Simulation summary

| formula | space group | system | method | remark | result | lab value |
|---|---|---|---|---|---|---|
| Al3MnY3Ge2 | P-62m | (10-10) slab, 11.9 Å film | optB88-vdW | not the ground state | density of states within about 0.2 eV of the Fermi level 0.645 states/eV per atom; spin polarisation near the Fermi level -44.14 %; largest spin moment on one atom 2.511 μB | - |
| wolframite-type magnesium molybdate | - | (010) slab, 5.7 Å film | WC | - | theoretical band gap 3.2 eV | bulk MgMoO4 (C2/m): band gap = 4.97 eV (single crystal, optical absorption edge) |
| Nb3W4Mo4 | - | (100) film, about 14 Å thick (on the ordered crystal's own axes), with Ta for the outermost W | HISS | - | theoretical band gap 0.0 eV | - |
| PtSeTe | P2_1/m | Pt_Te[0] center, 24-atom cell | DFT (LDA) | - | density of states within about 0.4 eV of the Fermi level 0.320 states/eV per atom | - |
| Zn3Ni4Mn2 | C2/m | - | MACE-MPA-0 (machine-learned potential) | - | bulk modulus 143 GPa | - |
| kesterite copper zinc tin sulphide | - | Pd_Cu center (site 2 of 2), 1 in 8 | r2SCAN+D3(BJ)-ATM+SOC | - | theoretical widest gap near the Fermi level 0.294 eV; theoretical gap between filled and empty levels 0.000 eV | - |
| MgB7 | C2/m | Sn substituting for Mg (12-fold site), 1 in 8 | MACE-MPA-0 (machine-learned potential) | - | substitution energy 4.2 eV | - |
| SnSc5Se4 | I4/m | - | HSE12 | - | density of states within about 0.4 eV of the Fermi level 0.363 states/eV per atom | - |